First-principles data

Within HSE06+D3, orthorhombic scandium oxide fluoride (Pmmn, no. 59) is found to have a magnetization M of 0.00 μ_B/atom. Within DFT-HSE06, monoclinic B2SeS2 (Cm, no. 8) is found to have a calculated minimum direct band gap of 2.92 eV. tetragonal Bi2TlMg2Na (P4mm, no. 99) was studied in r2SCAN+rVV10, where its magnetization M equals 0.00 μ_B/atom. Within HSE06 with spin-orbit coupling, chalcopyrite LiInTe2 (I-42d) is found to have an E_g,dir − E_g (HSE06+SOC) of 0.00 eV and a HSE06 band gap reduction due to spin-orbit coupling of 0.29 eV. triclinic CrZrB2O6 (P-1, no. 2) was studied in r2SCAN+U, where its crystal density equals 4.17 g/cm3 and its E_compound − E_competing phases equals 63 meV per atom. triclinic LiRhAsO4F (P-1, no. 2) was studied in DFT-r2SCAN, where its average volume per atom equals 11.3 A^3/atom. Within DFT-r2SCAN, monoclinic CrMnSm2O6 (P2_1/c, no. 14) (remark: 4f moments left out; the magnetic order is undecided) is found to have a largest atomic magnetic moment of 3.17 μB, a magnetisation μ_0M of 0.10 T and a magnetic energy difference ΔE = E_other − E_FM (lowest-energy other order) of -15 meV per magnetic atom. tetragonal PdMn2Ca2Sb4 (P4mm, no. 99) was studied in DFT-r2SCAN, where its crystal density equals 5.88 g/cm3, its E_compound − E_competing phases equals 47 meV per atom, its E_coh per atom equals 3.43 eV atom⁻¹ and its density of states at the Fermi level equals 0.30 per eV per atom. monoclinic Fe4Ag3O8 (C2/m, no. 12) was studied in r2SCAN+U (remark: the magnetic order is undecided), where its largest atomic magnetic moment equals 3.98 μB, its magnetisation μ_0M equals 0.05 T, its modulus of the electron spin polarization P(E_F) equals 38 % and its magnetic energy difference ΔE = E_other − E_FM (lowest-energy other order) equals -20 meV per magnetic atom. Within G₀W₀@HSE06, Cs2PbSnI6 (Fm-3m) (start: HSE06) is found to have a minimum direct G0W0 band gap (HSE06 starting point) of 1.68 eV and a minimum direct gap minus fundamental gap (G0W0 on HSE06) of 0.00 eV. Experiment gives Cs2PbSnI6 (alloy, Pnma) a band gap of 1.35 eV (film, optical absorption onset). Within r2SCAN+rVV10, Tl2HgSnTe4 (I-42m) is found to have a crystal density of 7.90 g/cm3, an E_compound − E_competing phases of -17 meV per atom and an E_coh per atom of 2.66 eV atom⁻¹. rhombohedral RhMoMg3H15 (R3, no. 146) (no spin) was studied in DFT-r2SCAN, where its crystal density equals 2.82 g/cm3 and its E_coh per atom equals 2.77 eV atom⁻¹. tetragonal manganese(II) tungstate (I4_1/a, no. 88) was studied in r2SCAN+U, where its crystal density equals 7.25 g/cm3. Experiment gives MnWO4 (monoclinic, P2/c) a density of 7.2 g/cm³ (298 K). Ag2CO3 (P21/m) was studied in DFT-r2SCAN, where its crystal density equals 6.10 g/cm3, its E_compound − E_competing phases equals -84 meV per atom and its E_coh per atom equals 4.50 eV atom⁻¹. In the lab, it shows a density of 6.077 g/cm³ (monoclinic, 293 K). Within DFT-r2SCAN, orthorhombic Hg3Rb2Te4 (Ibam, no. 72) is found to have an E_f of -0.61 eV atom⁻¹. monoclinic SnCu3Mn5Ti (Cm, no. 8) was studied in r2SCAN+rVV10, where its largest atomic magnetic moment equals 3.74 μB.